DFT results

Q: What does PBEsol give for tetragonal Ga₃Co₂Mn (No. 123) (on the lattice of MnCo2Al3)?
A: The near-Fermi-level density of states (DOS, window half-width ≈ 0.2 eV) is 0.555 states/eV per atom, the near-E_F spin polarization is -4.80 % and the highest spin moment of any atom is 2.133 Bohr magnetons.

Q: What does r2SCAN+rVV10 give for orthorhombic ZnMnF₄ (No. 30) (remark: not the ground state; doubtful)?
A: The hole conductivity effective mass (directional harmonic mean) is 3.375 m₀.

Q: What does PET-OMat-S (machine-learned potential) give for Ni2CuSn (P4/mmm)?
A: The frequency of the lowest Γ-point optical mode (negative values denote imaginary frequencies) is 128.3 cm-1.

Q: What does r²SCAN give for tetragonal Al₈W (No. 139) (+1% biaxial strain in the (001) plane)?
A: The a-axis lattice constant is 8.780 Å, the length of lattice vector c is 3.685 Å, the crystal density is 4.673 g cm⁻³, the mean nearest-neighbour (NN) spacing is 2.727 Å, the shortest W–neighbor distance in the first coordination shell is 2.721 Å and the longest W bond length in the first coordination shell is 2.858 Å.

Q: What does GW (G0W0@PBE) give for vacancy-ordered double perovskite rubidium hexachlorostannate?
A: The calculated minimum direct energy gap is 5.006 eV.
Measurements on Rb2SnCl6 (Fm-3m) find an optical gap of 4.42 eV (powder, diffuse reflectance).

Q: What does PBEsol+SOC give for rhombohedral VMgBr₆ (No. 148) (+3% biaxial strain in the (0001) plane)?
A: The net magnetization is 0.13 μB per atom.

Q: What does HSE06 give for SrAu4As4 (I4/m)?
A: The calculated band gap is 0.00 eV.

Q: What does PET-MAD-S 1.6 (machine-learned potential) give for B3 titanium carbide?
A: The E_form is -0.35 eV/atom.
In the lab, TiC (Fm-3m) shows a formation enthalpy of -184.5 kJ/mol (298 K).

Task: estimate the r²SCAN result for orthorhombic InGa₅N₆ (No. 25).
Answer: S-wave velocity of the polycrystalline material 3.973 km/s and Debye temperature from elastic wave velocities 574.1 K

Q: What does PET-OMat-S (machine-learned potential) give for Ti8NiCu3 (P4/mmm)?
A: The V/N is 15.2 Å³ per atom.

Task: estimate the r2SCAN+D3(BJ)-ATM result for monoclinic Sc₄AsS₄ (No. 12).
Answer: near-Fermi-level density of states (DOS, window half-width ≈ 0.2 eV) 0.253 states/eV per atom

Task: estimate the HSE06 result for cubic NbScCa₂O₆ (No. 225) (on the lattice of Sr2ScNbO6).
Answer: calculated band gap 4.28 eV

Task: estimate the SevenNet-l3i5 (machine-learned potential) result for tetragonal LaNaK₂F₆ (No. 87) (+0.75% biaxial strain in the (001) plane).
Answer: V/N 18.9 Å³ per atom

Task: estimate the HSE12 result for CoIn (C2/m).
Answer: near-Fermi-level density of states (DOS, window half-width ≈ 0.2 eV) 0.234 states/eV per atom, near-E_F spin polarization -6.63 % and highest spin moment of any atom 2.038 Bohr magnetons

Q: What does HSE06 give for cubic CuCa₈ (No. 225) (remark: doubtful: it includes the strain energy of another functional's geometry)?
A: The E_form is 0.01 eV/atom.

Task: estimate the PBEsol result for CrCo2 (Cmcm) (-2% biaxial strain in the (001) plane).
Answer: V/N 9.9 Å³ per atom